First-principles data

Within DFT-PBE, LuBiAl2O6 [R3] is found to have a hole mass (harmonic mean over directions) of 1.610 m_e.

As measured, Cd0.5Zn0.5S0.5Se0.5 (wurtzite, P63mc) has a band gap of 2.45 eV (film, 300 K, optical transmission). CdZnSSe [P3m1] (+2% biaxial strain in the (0001) plane) was studied in GW (G₀W₀@PBE), where its computed band gap equals 1.31 eV.

Within MACE-MPA-0 (machine-learned potential), Zr3Ti5Si8 [Pmm2] (pressure: 2 GPa) is found to have a volume of 15.8 Å³ per atom.

Within HSE06@PBE, calcium cyanamide [R-3m] (strained +3% in shear between [0001] and [1-100]) is found to have a computed band gap of 4.75 eV.

MoP2 [C2/m] was studied in SevenNet-0 (machine-learned potential), where its volume equals 14.7 Å³ per atom.

Within PET-OMat-S (machine-learned potential), B4Ge [R-3m] is found to have an elastic constant C44 of 89.44 GPa.

Within DFT-PBEsol, MnCoW2O8 [P2] (uniaxially strained by -2.25% along [001]) is found to have a magnetic moment of 0.63 μB per atom.

Within DFT-PBEsol, Pb2ZrSnO6 [P4/mmm] is found to have a density of 8.614 g/cm³, a mean distance to the nearest neighbour of 2.211 Å, a lattice constant a of 4.124 Å, a lattice constant c of 8.163 Å and a mean distance from the Pb site to its 12 nearest neighbours of 2.906 Å.

Nb2WCN2 [Pm] was studied in DFT-PBEsol, where its volume equals 11.2 Å³ per atom.

C15 HfZn2 [Fd-3m] (strained +4.5% in shear between [001] and [110]) was studied in DFT-PBEsol, where its density of states within about 0.2 eV of the Fermi level equals 1.103 states/eV per atom, its energy relative to the unstrained cell equals 6.419 meV/atom and its shear stress equals 2.975 GPa.

Within PET-OMat-S (machine-learned potential), zinc silicon nitride [P3m1] is found to have a formation energy of -0.52 eV per atom.

When unstrained MnS (α, Fm-3m) is measured, the ordered moment is 5 μB (for Mn, 4.2 K). alpha-manganese monosulfide (using the CdS cell parameters) was studied in PBE+SOC, where its density of states within about 0.2 eV of the Fermi level equals 0.281 states/eV per atom, its mean Fermi velocity equals 3.359 10⁵ m/s and its largest spin moment on one atom equals 4.462 μB.